Simulation summary

With DFT (PBE), we obtain for Mg2CdZnO4 (space group P4/mmm, #123) ((100) in-plane biaxial strain of -1.5%) an energy difference ΔE with respect to the unstrained lattice of 3.908 meV per atom and a half-trace of the in-plane stress tensor (compression negative) of -3.828 GPa. With PBE+D3(BJ), we obtain for BeBrCl (space group Pbam) (-3% uniaxial strain along [001], other dimensions held) a lowest zone-centre optic mode frequency (negative when imaginary) of 36.20 1/cm, a direction-averaged optical dielectric constant of 2.914 and a direction-averaged n(0) of 1.707. With DFT (PBEsol), we obtain for Na2In2GeS6 (space group Cc, #9) (+0.8% uniaxial strain parallel to [001]) an energy difference ΔE with respect to the unstrained lattice of 0.122 meV per atom and a uniaxial stress (tension positive) of 0.285 GPa. With HSE06 hybrid DFT, we obtain for SrSc2TiO6 (space group Imm2, #44) a calculated energy gap of 4.46 eV. With DFT-LDA, we obtain for RbAgO (space group P4/nmm, #129) an E_form of -0.42 eV atom⁻¹. With DFT (PBE), we obtain for SnSi2O6 (space group C222, #21) (under 4 GPa pressure) an a-axis lattice constant of 5.228 Å, a unit-cell parameter c of 5.872 Å, a mass per unit volume of 3.152 g/cc, a mean NN distance of 1.657 Å and a mean distance d_avg of the 4 nearest atoms from the Sn site of 1.929 Å. Calculations on RbLuAsI (space group R3m, #160) (under 2 GPa pressure) with DFT (PBEsol) yield an a-axis lattice constant of 4.184 Å, a unit-cell parameter c of 24.50 Å, a mass per unit volume of 6.201 g/cc, a mean NN distance of 2.970 Å, a min. Lu–1NN distance of 2.696 Å and a maximum distance from Lu to its first-shell neighbors of 2.696 Å. With DFT-LDA, we obtain for chalcopyrite copper gallium selenide an a-axis lattice constant of 5.525 Å, a unit-cell parameter c of 10.99 Å, a mass per unit volume of 5.764 g/cc and a mean NN distance of 2.373 Å. Experiment gives it a = 5.614 Å and a density of 5.57 g/cm³ (chalcopyrite, 298 K). With r2SCAN meta-GGA, we obtain for WMo (space group Cmmm) a polycrystalline longitudinal sound velocity of 5.755 km/s, a transverse wave speed cT in a polycrystalline solid of 3.110 km/s and an elastic Debye temperature θD of 411.4 K. Calculations on white tin (tin) with r2SCAN+SOC yield an electronic DOS in a window of about ±0.4 eV centered on the Fermi energy of 0.462 states/eV per atom. With BLYP, we obtain for WSiAs (space group P4/nmm) a lowest zone-centre optic mode frequency (negative when imaginary) of 101.3 1/cm. With DFT (PBEsol), we obtain for zirconium carbosulfide MAX phase ((11-20) in-plane biaxial strain of -1.2%) a volume of 14.8 Å³/atom. In the lab, unstrained Zr2CS (P63/mmc) shows a volume of 15.12 Å³/atom (diffraction). Calculations on γ-triphosphorus pentanitride (-2.4% uniaxial strain parallel to [001]) with DFT (PBEsol) yield a maximum distance from N to its first-shell neighbors of 1.747 Å and an average transverse strain of 0.188 %. With DFT (PBEsol), we obtain for LaAlGa2O6 (space group R3, #146) a mass per unit volume of 6.167 g/cc, a mean NN distance of 1.976 Å, an a-axis lattice constant of 5.215 Å, a unit-cell parameter c of 13.76 Å and a mean distance d_avg of the 6 nearest atoms from the La site of 2.486 Å. With DFT (PBEsol), we obtain for Cs2LiAlH6 (space group Fm-3m, #225) a lowest zone-centre optic mode frequency (negative when imaginary) of 88.47 1/cm. With DFT (PBEsol), we obtain for K5SnAs3 (space group P21/c, #14) (biaxially strained by +1% in the (001) plane, cell otherwise fixed) an effective mass of electrons of 0.13 m_0.